DFT results

rhombohedral Ir4As4Te3Se (space group R3, rhombohedral) by r2SCAN => average volume per atom 19.4 Å^3/atom
tetragonal TaW4 (space group I4/m, tetragonal) by PET-OMat-S (machine-learned potential) => average volume per atom 16.5 Å^3/atom
Ta3N5 (space group Cmcm) by MACE-MPA-0 (machine-learned potential) => average volume per atom 12.9 Å^3/atom [measured: volume = 12.82 Å³/atom (diffraction)]
tetragonal Hf4Pd2Ag3Au3 (space group I4mm, tetragonal) by MACE-MPA-0 (machine-learned potential) => average volume per atom 18.3 Å^3/atom
CoNi2Al2 (space group R-3m) by r2SCAN => average volume per atom 11.8 Å^3/atom
tetragonal Ta2RuPdSn2 (space group I-42d, tetragonal) by r²SCAN+rVV10 => average volume per atom 19.6 Å^3/atom
trigonal Li2TeF6 (space group P-31m, trigonal) by r2SCAN => average volume per atom 11.4 Å^3/atom
tetragonal ordered CdS0.5Te0.5 (space group I-42d, tetragonal) by PBEsol => average volume per atom 29.1 Å^3/atom
rhombohedral SrSbO3 (space group R3, rhombohedral) by HSE06 => average volume per atom 15.5 Å^3/atom
monoclinic TaW2 (space group C2/m, monoclinic) by PET-OMat-S (machine-learned potential) => average volume per atom 16.8 Å^3/atom
tetragonal PuIr2Si2 (space group P4/nmm, tetragonal) by PBEsol (remark: not the ground state) => average volume per atom 16.4 Å^3/atom
monoclinic In6NP3As2 (space group Cm, monoclinic) by PET-MAD-S 1.6 (machine-learned potential) => average volume per atom 24.6 Å^3/atom
cubic ordered Mg0.75Cd0.25Te (space group Pm-3m, cubic) by PBEsol+SOC => average volume per atom 26.2 Å^3/atom
orthorhombic Mo2WNi3P3 (space group Amm2, orthorhombic) by BEEF-vdW => average volume per atom 12.4 Å^3/atom
orthorhombic BaSrIn2P2 (space group Imma, orthorhombic) by r2SCAN => average volume per atom 31.2 Å^3/atom
monoclinic InSeO3F (space group P21/m, monoclinic) by r²SCAN+rVV10 => average volume per atom 14.8 Å^3/atom
monoclinic Ca2MgCoRh (space group C2/c, monoclinic) by PBEsol => average volume per atom 20.6 Å^3/atom
triclinic Y6S3Te2Se4 (space group P1, triclinic) by r²SCAN+D3(BJ) => average volume per atom 28.8 Å^3/atom
monoclinic Mg3Sc2Co2 (space group P2/m, monoclinic) by r2SCAN => average volume per atom 19.1 Å^3/atom
SrPdAuAsSb (space group P4/nmm) by SevenNet-0 (machine-learned potential) => average volume per atom 23.6 Å^3/atom
orthorhombic Pd6CuZn2 (space group Fmmm, orthorhombic) by PBEsol => average volume per atom 13.8 Å^3/atom
tetragonal ordered HgSe0.5Te0.5 (space group I-42d, tetragonal) by r2SCAN => average volume per atom 32.5 Å^3/atom
triclinic Na2Li2HfO4 (space group P-1, triclinic) by PBEsol (remark: doubtful: it relaxed to a cell whose proportions differ from the given one's by over 8%) => average volume per atom 11.9 Å^3/atom
rhombohedral CsCd2BO3Cl2 (space group R32, rhombohedral) by PBEsol => average volume per atom 26.4 Å^3/atom
monoclinic Ca2MoAgO6 (space group C2/m, monoclinic) by PBEsol => average volume per atom 12.8 Å^3/atom
B1 HoSb by PBEsol => average volume per atom 28.8 Å^3/atom [measured: volume = 28.79 Å³/atom (diffraction)]
AgAlS2 (space group Fdd2) by PET-OMAD-S (machine-learned potential) => average volume per atom 20.7 Å^3/atom [measured: AgAlS2 (P3m1): volume = 18.14 Å³/atom (diffraction)]
cubic V3Mn (space group Fm-3m, cubic) by MACE-MPA-0 (machine-learned potential) => average volume per atom 12.7 Å^3/atom
orthorhombic NiSn2 (space group Pnma, orthorhombic) by r²SCAN+rVV10 => average volume per atom 19.7 Å^3/atom
orthorhombic AgNbSe3 (space group Cmcm, orthorhombic) by PET-OMAD-S (machine-learned potential) => average volume per atom 20.5 Å^3/atom
VPt7 (space group I4/mmm) by MEAM (force field) => average volume per atom 14.8 Å^3/atom
Tl2ReBr6 (space group C2/m) by rVV10 (remark: not the ground state) => average volume per atom 30.8 Å^3/atom